Computed values

1. rhombohedral ScInN₂ (space group R3̄m): AM05 calculated E_g^dir 1.454 eV
2. W2Se3Te, sheet, +1% biaxial strain in its plane: HSE calculated E_g^dir 1.778 eV
3. LiBiO3 (space group R-3), on the lattice of LiNbO3: HSE06@PBE calculated E_g^dir 3.010 eV [measured: unstrained LiBiO3 (Pccn): optical gap 1.8 eV (diffuse reflectance)]
4. monoclinic Y₃Sc₂BN₆ (space group Cm): r²SCAN calculated E_g^dir 0.957 eV
5. tetragonal In₂GaAs₃ (space group I4̄m2): HSE calculated E_g^dir 0.626 eV
6. monoclinic GaAl₂N₂P (space group P2₁), at the lattice parameters of GaAl₂N₂As: vdW-DF-cx calculated E_g^dir 2.318 eV
7. antifluorite Rb₂S, at 6 GPa: GGA-PBE calculated E_g^dir 3.159 eV
8. trigonal InGaN₂ (space group P3m1): MS2 (remark: doubtful: the gap is so narrow that the bands may be crossed or inverted) calculated E_g^dir 0.052 eV [measured: In0.5Ga0.5N (alloy, wurtzite, P63mc): band gap 1.75 eV (film, 295 K, optical absorption)]
9. tetragonal HfO₂ (space group P4₂/nmc), at 20 GPa: GGA-PBE calculated E_g^dir 4.780 eV [measured: HfO2 (phase not stated) at ambient pressure: smallest direct gap 5.9 eV]
10. rock-salt BaS (space group Fm-3m), +1.5% biaxial strain in the (001) plane, other dimensions held: r²SCAN calculated E_g^dir 2.677 eV [measured: unstrained BaS (NaCl structure, Fm-3m): smallest direct gap 3.94 eV (2 K, at X)]
11. orthorhombic SnSi₂Ge₃ (space group Imm2), +0.5% [001] uniaxial strain: HSE06@PBE calculated E_g^dir 1.166 eV
12. LuY2O4Cl (space group P4/mmm), at 9 GPa: LDA calculated E_g^dir 1.235 eV
13. hexagonal MoWS₄ (space group P6̄m2), biaxial ε_∥ = -2%, (0001) plane: LDA calculated E_g^dir 1.867 eV [measured: unstrained Mo0.5W0.5S2 (alloy, 2H, P63/mmc): smallest direct gap 1.94 eV (80 K, reflectance spectroscopy)]
14. NaBiTe2 (space group Fdd2): HSE calculated E_g^dir 1.415 eV
15. Cd2SSe (space group P3m1), +2.25% biaxial strain in the (11-20) plane: HSE06@PBE calculated E_g^dir 1.352 eV
16. MgCl2 (space group Cmcm): HSE06@PBE calculated E_g^dir 5.342 eV [measured: MgCl2 (R-3m): band gap 9.2 eV]
17. cubic AlN (space group F4̄3m), +1.5% [111] uniaxial strain: r²SCAN calculated E_g^dir 4.735 eV [measured: AlN (F-43m): smallest direct gap 5.93 eV (film, spectroscopic ellipsometry)]
18. monoclinic Mo₄S₇Se (space group Pm), +0.75% [010] uniaxial strain: HSE06@PBE calculated E_g^dir 1.812 eV
19. BiSbBr6, sheet: HSE06@PBE calculated E_g^dir 3.416 eV
20. hexagonal La₄CdOS₆ (space group P6₃mc): GGA-PBE calculated E_g^dir 2.391 eV
21. trigonal MgCdSSe (space group P3m1): GGA-PBE calculated E_g^dir 1.379 eV
22. tetragonal PbO: r²SCAN+rVV10 calculated E_g^dir 2.602 eV [measured: smallest direct gap 2.84 eV (300 K, optical absorption)]
23. elpasolite K₂NaAlF₆, biaxial ε_∥ = -0.75%, (111) plane: LDA calculated E_g^dir 7.458 eV
24. tetragonal BiYO₂Te (space group I4mm), +0.8% [100] uniaxial strain: HSE06@PBE calculated E_g^dir 2.156 eV
25. 1T-SnSe₂: LDA (VWN) calculated E_g^dir 0.622 eV [measured: smallest direct gap 1.97 eV (CdI2 type, single crystal, 77 K, allowed direct transitions, optical absorption edge)]
26. tetragonal Ba₂ZrS₄ (space group I4/mmm), biaxial ε_∥ = -0.5%, (001) plane: HSE06@PBE calculated E_g^dir 1.743 eV
27. tetragonal GaAl₂SbAs₂ (space group I4̄m2), at 6 GPa: HSE06@PBE calculated E_g^dir 1.936 eV
28. tetragonal NaLaO₂ (space group I4₁/amd): PBEsol+U calculated E_g^dir 3.098 eV
29. trigonal Bi₄GeTe₇ (space group P3̄m1): HSE calculated E_g^dir 0.911 eV [measured: band gap 0.22 eV (0 K, intrinsic conductivity against temperature)]
30. tetragonal GaAl₂NP₂ (space group I4̄m2), at the lattice parameters of InAl₂NP₂: GGA-PBE calculated E_g^dir 0.299 eV
31. Cs2AgScCl6 (space group P-3m1): GGA-PBE calculated E_g^dir 3.019 eV
32. hexagonal WMoO₄ (space group P6̄m2), biaxial ε_∥ = -1%, (0001) plane: HSE06@PBE calculated E_g^dir 2.125 eV